C5SnN8 in I-4 | DFT (PBE) | directional harmonic mean hole mass ⟨1/m_h*⟩⁻¹: 1.701 m_0
VMoN2 in P-3m1 | rSCAN | average volume per atom: 9 A^3/atom
molybdenum monoboride (MoB) in I4_1/amd, (110)-plane biaxial strain: -3.6%, cell clamped out of plane | DFT-LDA | mean density of states in a window of roughly ±0.2 eV centred on E_F: 0.289 states/eV per atom | E_strained − E_unstrained: 76.94 meV per atom | average in-plane normal stress (+ tensile, − compressive): -37.07 GPa
ZrTiCo2Bi2 in P-4m2 | PET-OMat-S+D3(BJ) (machine-learned potential) (remark: without LO-TO splitting) | highest Γ-point phonon frequency: 251 cm⁻¹
HfZrTi2O8 in P2 | WC | computed electronic band gap: 2.8 eV
Sb2OS2, sheet, +2.4% uniaxial strain in its plane, at right angles to a shortest lattice vector | r2SCAN meta-GGA | ionization potential (IP): 5.6 eV
Cu2PbSnTe4 in I-4 | SevenNet-0 (machine-learned potential) (remark: without LO-TO splitting) | highest Γ-point phonon frequency: 171 cm⁻¹
AgCl in F-43m, +1% uniaxial strain along [110] | PET-OMAD-S (machine-learned potential) | average volume per atom: 26 A^3/atom [measured: unstrained AgCl (Fm-3m): volume 21.33 Å³/atom (diffraction)]
ε-titanium dihydride, (001) plane strained biaxially by -1.6% | vdW-DF2 | lowest Γ-point phonon frequency excluding acoustic modes (imaginary reported as negative): 995.0 cm⁻¹
tin(IV) selenide (SnSe2) in I-42d | DFT (PBE) | average volume per atom: 34 A^3/atom [measured: SnSe2 (P-3m1): volume 25.73 Å³/atom (diffraction)]
Bi2Te2Se, 2D form, strained +0.75% along both in-plane axes | PBE+D3 | directional harmonic mean hole mass ⟨1/m_h*⟩⁻¹: 0.601 m_0 | E_strained − E_unstrained: 0.933 meV per atom | mean in-plane stress (σ_xx + σ_yy)/2 (negative in compression): 0.587 N/m
CdHfNSb in P3m1 | PET-OMat-S (machine-learned potential) | elastic stiffness coefficient c11: 47.55 GPa | elastic stiffness coefficient c12: 30.20 GPa | elastic stiffness coefficient c13: 44.77 GPa | elastic stiffness coefficient c33: 82.24 GPa | elastic stiffness coefficient c44: -6.04 GPa
SrPbTi2O6 in P4/mmm, (001) plane strained biaxially by +2.4% | DFT (PBE) | a-axis length: 4.045 Å | c: 7.780 Å | density: 6.346 g/cm³ | nearest-neighbor distance averaged over all atoms: 2.146 Å | distance from titanium to the closest atom in its first coordination shell: 1.935 Å | maximum distance from Ti to its first-shell neighbors: 2.023 Å
PbSrRu2O6 in Imm2 | DFT (PBE) | density: 7.840 g/cm³ | nearest-neighbor distance averaged over all atoms: 2.112 Å | a-axis length: 5.597 Å | cell parameter along the b axis: 7.892 Å | c: 5.687 Å | average distance from the Pb site to its 12 nearest neighbors: 2.821 Å
yttrium orthoaluminate (YAlO3) in R-3c | PW91 | computed lowest direct bandgap: 5.091 eV
GaAl2N3 in P3m1 | GW (G₀W₀@PBE) | computed electronic band gap: 4.3 eV [measured: GaAl2N3 (alloy, P63mc): band gap 4.87 eV (film, optical transmittance and reflectance)]